Calculated properties

With r2SCAN, we obtain for Au2 Co1 Ga1 Sc4 in R3̄m, rhombohedral a volume of 18.2 Å³ per atom. Calculations on S4 Se2 Sn2 Ti1 in P3̄m1, trigonal with rev-vdW-DF2 yield a volume of 22.8 Å³ per atom. With r2SCAN, we obtain for Mn6 S1 Se1 Te4 in P3m1, trigonal a volume of 29.5 Å³ per atom. With PBEsol, we obtain for Co1 Fe6 Ni5 in P2/m, monoclinic (at 6 GPa) a volume of 10.5 Å³ per atom. With PBEsol, we obtain for Co1 Mn3 in Immm, orthorhombic a volume of 10.6 Å³ per atom. With r2SCAN, we obtain for Bi1 P2 Sc3 in P6₃/mmc, hexagonal a volume of 21.2 Å³ per atom. With PBEsol, we obtain for rock salt tin telluride (+0.5% uniaxial strain along [111]) a volume of 30.9 Å³ per atom. Experiment gives unstrained SnTe (Fm-3m) a volume of 31.45 Å³/atom (diffraction). With PBEsol, we obtain for ordered Cr₄In₀.₅Ga₀.₅ in P4/m, tetragonal a volume of 12.5 Å³ per atom. With HSE06, we obtain for In1 O3 Si1 in P3̄1m, trigonal (-2% uniaxial strain along [1-100]) a volume of 13.4 Å³ per atom. Calculations on O8 Ta3 in Pmma, orthorhombic (-1.5% uniaxial strain along [010]) with PBEsol yield a volume of 13.3 Å³ per atom. When unstrained O8 Ta3 (Pmma) is measured, the volume is 13.02 Å³/atom (diffraction). Calculations on Hf2 S2 Se4 V1 in P3̄m1, trigonal (+1.6% uniaxial strain along [0001]) with r²SCAN+D3(BJ) yield a volume of 23.0 Å³ per atom. Calculations on N3 Ni1 Sr3 in Cmcm, orthorhombic with N12 yield a volume of 17.3 Å³ per atom.